{"compound": "Ni3Pd2PtCo2", "space_group": "Pmm2, no. 25", "system": "+3% shear strain between [001] and [100]", "method": "PBEsol", "average distance from each atom to its closest neighbor [Å]": 2.507, "shortest Ni–X distance (X in the first shell) [Å]": 2.478, "longest Ni–X distance (X = first-shell neighbor) [Å]": 2.674}
{"compound": "ferrous selenide", "system": "nanosheet, +1.6% biaxial strain in its plane", "method": "PBE", "remark": "doubtful", "softest optical mode frequency at q = 0 (negative if unstable) [cm^-1]": 148.2}
{"compound": "silicon(IV) oxide", "space_group": "C2, no. 5", "method": "PBE", "computed smallest direct gap [eV]": 5.678, "experimental value": "SiO2 (P42/mnm): optical gap = 8.75 eV (single crystal, 290 K, optical absorption threshold)"}
{"compound": "Sr2Bi2O4BrCl", "space_group": "Amm2", "system": "-0.75% biaxial strain in the (001) plane", "method": "PBEsol", "remark": "doubtful", "electron band mass [mₑ]": 0.62}
{"compound": "MgZn3O4", "space_group": "Pm", "system": "at 4 GPa", "method": "PBEsol", "computed bandgap [eV]": 1.23, "experimental value": "MgZn3O4 (alloy, P63mc): band gap = 3.83 eV (film, optical absorption)"}
{"compound": "GeBi2Sb2Te7", "space_group": "P-3m1, no. 164", "system": "+3% uniaxial strain along [11-20]", "method": "LDA", "strain energy per atom [meV per atom]": 5.145, "uniaxial stress (+ tensile, − compressive) [GPa]": 1.753}
{"compound": "HfZrSi2O8", "space_group": "I-4m2", "method": "LDA", "computed bandgap [eV]": 4.52}
{"compound": "ScMg2Se3F", "space_group": "P-6m2", "system": "-1.5% biaxial strain in the (0001) plane", "method": "WC", "strain energy per atom [meV per atom]": 4.931, "half-trace of the in-plane stress tensor (compression negative) [GPa]": -2.950}
{"compound": "VTaC2", "space_group": "P4/mmm, no. 123", "system": "on the lattice of TaNbC2", "method": "PBE", "bulk modulus B0 [GPa]": 206}
{"compound": "Ca3AsBr3", "space_group": "Pm-3m, no. 221", "method": "PBE0@PBE", "computed smallest direct gap [eV]": 3.307}
{"compound": "Sn5ZrCr4O15", "space_group": "Cmm2", "method": "r2SCAN", "magnetic moment [μB/atom]": 0.32}
{"compound": "AlGa3N4", "space_group": "Cm, no. 8", "system": "on the lattice of In3AlN4", "method": "r2SCAN", "electron band mass [mₑ]": 0.11}
{"compound": "Cs2LiVS4", "space_group": "Fddd", "system": "+2.4% uniaxial strain along [010]", "method": "LDA", "average volume per atom [Å³ per atom]": 27.9, "experimental value": "unstrained Cs2LiVS4 (Fddd): volume = 29.98 Å³/atom (diffraction)"}
{"compound": "SnInNb6", "space_group": "Pm-3, no. 200", "method": "PBEsol", "formation energy from the elements [eV per atom]": -0.12}
{"compound": "Sc2YN3", "space_group": "P-3m1, no. 164", "method": "MACE-MPA-0+D3(BJ) (machine-learned potential)", "average volume per atom [Å³ per atom]": 12.3}
{"compound": "YScAl2N4", "space_group": "Pmm2", "system": "-0.75% biaxial strain in the (100) plane", "method": "PBE0", "computed smallest direct gap [eV]": 2.816}